formula & space group & case & functional & volume [Å³/atom] & measured \\
\hline
LiNbO3-type MgTiO3 & R3c & -1% biaxial strain in the (10-10) plane & PBEsol & 10 & unstrained MgTiO3 (R-3): volume = 10.26 Å³/atom (diffraction) \\
NdScSi & I4/mmm & - & MACE-MPA-0 (machine-learned potential) & 24 & - \\
tetragonal In1 Ti3 & P4/mmm & - & SOGGA & 17 & - \\
tetragonal Li2 Se4 Sn1 Sr1 & I-42m & - & r2SCAN-L & 26 & - \\
monoclinic Nb1 Pd8 Zr3 & C2/m & - & r2SCAN & 17 & - \\
wurtzite magnesium selenide & P63mc & - & PBEsol+D3(BJ)+SOC & 25 & - \\
tetragonal Au2 Rh1 Y1 & P4/mmm & - & PET-OMAD-S (machine-learned potential) & 18 & - \\
trigonal Pt2 S3 Te1 & P-3m1 & - & rVV10 & 22 & - \\
monoclinic Al3 As4 In1 & Cm & - & optB88-vdW & 25 & - \\
hexagonal S2 Sn1 Zn1 & P63mc & - & optB88-vdW & 24 & - \\
ScAsS3Se & P1 & - & SevenNet-l3i5 (machine-learned potential) & 25 & - \\
hexagonal Ag3 Mg1 & P63/mmc & - & r2SCAN & 17 & Ag3 Mg1 (Pm-3m): volume = 17.34 Å³/atom (diffraction) \\
orthorhombic cadmium metatantalate (CdTa2O6) & Imm2 & - & GAM & 13 & - \\
Na2IrNi & R3m & - & rVV10 & 19 & - \\
Ba2SnS3 & P-3m1 & - & PBEsol & 29 & - \\
orthorhombic Al3 C2 Ga1 O2 & Fmm2 & - & PBEsol & 11 & - \\
orthorhombic Co1 N2 Ti4 Zn1 & Amm2 & - & PBEsol & 12 & - \\
SnSi3 & R3m & - & r2SCAN & 23 & - \\
tetragonal Au1 H5 Rb2 & I4mm & (001)-plane biaxial strain: +1.2% & PBEsol & 20 & - \\
tetragonal Mo1 Sb2 Ti5 & P-4m2 & - & PBEsol & 17 & - \\
monoclinic Cs1 Nb1 Rb2 Se3 Te1 & Cm & - & PBEsol & 38 & - \\
tetragonal Ba1 Ca1 O2 & P4/mmm & - & HSE12 & 18 & - \\
Ca3In2Al & P4/mmm & - & BEEF-vdW & 28 & - \\
hexagonal titanium monosulfide (TiS) & P63/mmc & (10-10)-plane biaxial strain: -2.4% & LDA & 14 & unstrained TiS (P63/mmc): volume = 15.18 Å³/atom (diffraction) \\
trigonal Br6 Ga1 Ge1 Rb1 & P312 & - & PBEsol & 35 & - \\
antifluorite magnesium germanide & Fm-3m & - & PBEsol & 21 & - \\
cubic Rh1 Ru1 Ta2 & Fm-3m & - & PBEsol & 16 & - \\
Sb4O2S2TeSe & Cm & - & r2SCAN+D3(BJ) & 24 & - \\
alpha-quartz silica & - & at 4 GPa & r2SCAN & 12 & SiO2 (P3221) at ambient pressure: volume = 13.03 Å³/atom (diffraction) \\
GaAl2PAs2 & I-4m2 & -2% uniaxial strain along [001] & vdW-DF3-opt1 & 22 & - \\
monoclinic K1 O4 Sr2 Tl3 & Cm & - & r2SCAN+D3(BJ) & 21 & - \\
monoclinic Ag5 Sn1 & C2 & - & LDA & 17 & - \\